Computed values

Crystal; Symmetry; System; measured; Method; Remark; Result
ScRhPdCd; F-43m; using the ScRhNiCd cell parameters; -; PBEsol+SOC; -; D(E) averaged from about 0.2 eV below to about 0.2 eV above E_F 0.531 states/eV per atom
Ru5Ag3; Amm2; -; -; r²SCAN+SOC; -; D(E) averaged from about 0.2 eV below to about 0.2 eV above E_F 1.012 states/eV per atom
BaLa; Cmmm; -; -; WC; -; cell volume per atom 42.1 Å^3/atom
BaCuAlSi2; I-4m2; +1.6% strain applied along the [001] axis; -; DFT (LDA); -; "D(E) averaged from about 0.2 eV below to about 0.2 eV above E_F 0.270 states/eV per atom; strain energy per atom 1.814 meV/atom; uniaxial tensile stress (negative in compression) 1.506 GPa"
LuRhH6; R-3m; -; -; DFT-PBEsol; -; lowest optical-branch frequency at the BZ center (negative for an imaginary mode) 59.38 cm^-1
CuS; F-43m; -; -; SCAN+rVV10; -; D(E) averaged from about 0.4 eV below to about 0.4 eV above E_F 0.732 states/eV per atom
InAl2Sb3; I-4m2; -; -; DD-r²SCANH; -; calculated lowest direct band-gap energy E_dir 1.509 eV
YGa2; Cmcm; -; YGa2 (P6/mmm): volume = 21.10 Å³/atom (diffraction); PET-OMAD-S (machine-learned potential); -; cell volume per atom 20.6 Å^3/atom
Ag2Ga2Te3S; C2; -; -; DFT-PBEsol; -; bulk modulus 52 GPa
Li2BaCaAs2; P-3m1; on the lattice of Li2BaCaP2; -; PBE0; -; calculated lowest direct band-gap energy E_dir 2.203 eV
NaAg4Br5; I4/mmm; (001)-plane biaxial strain: +1.6%; -; DFT-PBEsol; -; "strain energy per atom 2.332 meV/atom; mean in-plane stress (negative in compression) 0.958 GPa"
HfTiSe4; Pmn21; using the HfTiS4 cell parameters; -; optB88-vdW; -; D(E) averaged from about 0.4 eV below to about 0.4 eV above E_F 0.308 states/eV per atom
BiAlO3; R-3; -; -; TASK; -; calculated lowest direct band-gap energy E_dir 4.961 eV
SrPd2GeP; I4mm; -; -; DFT-PBEsol; without LO-TO splitting; ω_max(Γ) 271 cm^-1
AgAuBr2Cl2; P-1; -; -; rVV10; -; "G_VRH 7.44 GPa; Young's modulus (Voigt–Reuss–Hill average) 20.15 GPa; ω_max(Γ) of the simulation cell 308.4 cm^-1; AgAuCl4–AgAuBr4 mixing energy (C2/c endmembers as reference) 2.392 meV/atom; Poisson's ratio (Hill) 0.353"
BaPbSe2; P63/mmc; using the BaCaSe2 cell parameters; -; hybrid DFT (HSE06); -; lowest optical-branch frequency at the BZ center (negative for an imaginary mode) 34.24 cm^-1